Simulation summary

According to r²SCAN+rVV10, trigonal Sr3Po2Se in No. 164 has a V/N of 36.2 Å³ per atom.

At the r²SCAN+U level, monoclinic Ag3CrCl2F6 in No. 12 shows a V/N of 15.8 Å³ per atom.

At the r²SCAN level, monoclinic Ba2BiIr3O12 in No. 12 shows a V/N of 14.0 Å³ per atom.

At the r²SCAN level, orthorhombic CaPd2Al3 in No. 63 shows a V/N of 18.5 Å³ per atom. When CaPd2Al3 (P6/mmm) is measured, the volume is 17.88 Å³/atom (293 K, diffraction).

According to r²SCAN, tetragonal LiHf2Al9 in No. 123 has a V/N of 16.5 Å³ per atom.

According to r²SCAN+U, Ba2PmUO6 in Fm-3m has a V/N of 17.6 Å³ per atom.

According to r²SCAN, monoclinic Ce3Pa2PuP6 in No. 12 has a V/N of 24.1 Å³ per atom.

According to r²SCAN+rVV10, K2BaThTe4 in P2/m has a V/N of 40.0 Å³ per atom.

At the r²SCAN level, tetragonal CeOsSi3 in No. 107 shows a V/N of 17.7 Å³ per atom.

According to r²SCAN, orthorhombic RbK2IrO2 in No. 58 has a V/N of 23.4 Å³ per atom.

According to r²SCAN+rVV10, monoclinic NaPb2ICl4 in No. 12 has a V/N of 27.6 Å³ per atom.

According to r²SCAN+U, hexagonal MnZrO3 in No. 185 has a V/N of 12.2 Å³ per atom.